{"formula": "platinum", "case": "ε_biax = +0.75% in the (111) plane", "xc": "r²SCAN+SOC", "volume [Å^3/atom]": 15.4, "experiment": "unstrained Pt (Fm-3m): volume = 15.08 Å³/atom (diffraction)"}
{"formula": "Bi2ScAlO6", "sg": "No. 146", "xc": "PBEsol", "volume [Å^3/atom]": 12.2}
{"formula": "Cu4SnPbTe6", "sg": "Cm", "xc": "HSE06", "volume [Å^3/atom]": 29.4}
{"formula": "CaYNO", "sg": "No. 123", "xc": "r²SCAN", "volume [Å^3/atom]": 14.3}
{"formula": "alpha′-Ag3In", "xc": "PBEsol+SOC", "volume [Å^3/atom]": 17.7, "experiment": "volume = 17.79 Å³/atom (diffraction)"}
{"formula": "Rb2LiRhBr6", "sg": "No. 164", "xc": "HSE06", "volume [Å^3/atom]": 31.4}
{"formula": "Ga4CN2O", "sg": "No. 121", "xc": "PBEsol", "volume [Å^3/atom]": 11.8}
{"formula": "CdHg3STe3", "sg": "Amm2", "case": "+1.6% biaxial strain in the (001) plane", "xc": "r²SCAN+D4", "volume [Å^3/atom]": 32.7}
{"formula": "Ca2MgNP", "sg": "No. 123", "xc": "PBEsol", "volume [Å^3/atom]": 18.3}
{"formula": "Be2STe", "sg": "No. 122", "case": "ε_biax = +3.6% in the (001) plane", "xc": "GAM", "volume [Å^3/atom]": 19.7}
{"formula": "W5MoN6", "sg": "No. 156", "xc": "r²SCAN", "volume [Å^3/atom]": 11.7}
{"formula": "Si3Ge2Sn", "sg": "No. 119", "case": "uniaxial strain ε = -2.4% along [001]", "xc": "PET-MAD-S 1.6 (machine-learned potential)", "volume [Å^3/atom]": 23.0}